Computed values

1. Co1 Pd1 Sn1 (P4/nmm): r2SCAN mean atomic volume 16.5 Å^3/atom
2. RuSi2As4 (Pbca), no spin: r²SCAN+rVV10 mean atomic volume 18.8 Å^3/atom
3. C4 Co4 Cu1 (P-3m1): r2SCAN mean atomic volume 10.3 Å^3/atom
4. Cu2 O5 Y2 (I41/amd): r²SCAN+U mean atomic volume 13.5 Å^3/atom [observed: Cu2 O5 Y2 (Pna21): volume 13.14 Å³/atom (diffraction)]